Calculated properties

Sc3O [P6322], +1% biaxial strain in the (0001) plane; HSE06 hybrid DFT; calculated bandgap: 0.00 eV
CdZn<sub>2</sub>O<sub>3</sub> [No. 156], +1.5% (10-10) biaxial strain; MACE-MPA-0 (machine-learned potential); elastic strain energy: 3.078 meV/atom; mean biaxial stress (tension positive): 2.390 GPa
Co<sub>3</sub>Ni [No. 166], +3% equibiaxial strain in (0001), other strain components zero; DFT (PBEsol); DOS near E<sub>F</sub> (about ±0.2 eV): 1.161 states/eV per atom; avg. Fermi velocity v<sub>F</sub>: 2.874 10⁵ m/s; spin polarization around the Fermi energy: -73.58 %; maximum site-projected spin moment: 1.772 μB; elastic strain energy: 29.70 meV/atom; mean biaxial stress (tension positive): 15.11 GPa
Pt2Cu3Ga2 [R3m]; PET-OMAD-S (machine-learned potential); modulus of rigidity (Hill average): 46.94 GPa; Hill-averaged Young's modulus: 127.8 GPa; C<sub>11</sub>: 212.3 GPa; C<sub>12</sub>: 128.8 GPa; C<sub>13</sub>: 107.6 GPa; C<sub>33</sub>: 270.6 GPa
YFeGa5 [P4/mmm]; PET-OMat-S (machine-learned potential); bulk modulus B: 84 GPa
ilmenite-type magnesium metagermanate [No. 148], -1% uniaxial deformation along [0001]; HSE06 hybrid DFT; calculated minimum direct band gap: 6.126 eV; reciprocal of the direction-averaged inverse hole effective mass: 1.864 mₑ; elastic strain energy: 0.987 meV/atom; tension-positive uniaxial stress: -2.917 GPa; vs experiment: unstrained MgGeO3 (Pbca): optical gap 5.68 eV (polycrystal, 295 K, diffuse reflectance)
Se<sub>2</sub>F [No. 12]; DFT-LDA (remark: doubtful: the smearing may have much effect on the result); lowest q = 0 optical phonon frequency ν<sub>opt</sub> (minus sign if imaginary): 38.10 cm^-1
Cs4RbAuO2Se [P4/mmm]; r2SCAN meta-GGA; average volume per atom: 36.7 Å3/atom